| Crystal | Space group | System | Theory | Result | lab value |
|---|---|---|---|---|---|
| Al3NP2 | P3m1 | - | B3LYP | theoretical energy band gap 1.38 eV | - |
| rock salt SrSe | Fm-3m | at 6 GPa | GGA-PBE | atomic volume 27.9 Å3/atom | SrSe (Fm-3m) at ambient pressure: volume 30.23 Å³/atom (diffraction) |
| B1 HfN | - | +3% uniaxial strain along [001] | r²SCAN | lowest ω_opt(Γ) (< 0 if imaginary) 409.3 cm⁻¹ | - |
| Li8Se3O | Pm-3m | - | GGA-PBEsol | Voigt–Reuss–Hill shear modulus 8.30 GPa; Young's modulus (Voigt–Reuss–Hill average) 23.33 GPa; highest phonon frequency at q = 0 for the cell used in the calculation 540.1 cm⁻¹ | - |
| B1 LaTe | - | -4.5% biaxial strain in the (111) plane | GGA-PBE | lowest ω_opt(Γ) (< 0 if imaginary) 144.8 cm⁻¹ | - |
| ScInGaN3 | P3m1 | - | GGA-PBEsol | E_f -0.67 eV/atom | - |
| GeC | R-3m | - | GGA-PBEsol | bulk modulus B0 163 GPa | - |
| In2BAs2Sb | I-4m2 | - | r²SCAN | D(E) averaged from about 0.2 eV below to about 0.2 eV above EF 0.174 states/eV per atom | - |
| fluorite-type AuIn2 | - | +1% uniaxial strain along [001], other dimensions held | GGA-PBE | D(E) averaged from about 0.2 eV below to about 0.2 eV above EF 0.352 states/eV per atom; average vF 11.65 10⁵ m/s; ΔE vs. the undeformed cell 0.121 meV/atom; uniaxial stress σ (positive in tension) 0.729 GPa | - |
| ordered Ge0.25Si0.75 | P-4m2 | +1.2% biaxial strain in the (110) plane | GGA-PBEsol | bulk modulus B0 82 GPa | - |
| GaCu2 | I4/mmm | - | GGA-PBE | E_f -0.07 eV/atom | - |
| moncheite (PtTe2) | - | - | revTPSS | atomic volume 24.7 Å3/atom | volume 24.43 Å³/atom (diffraction) |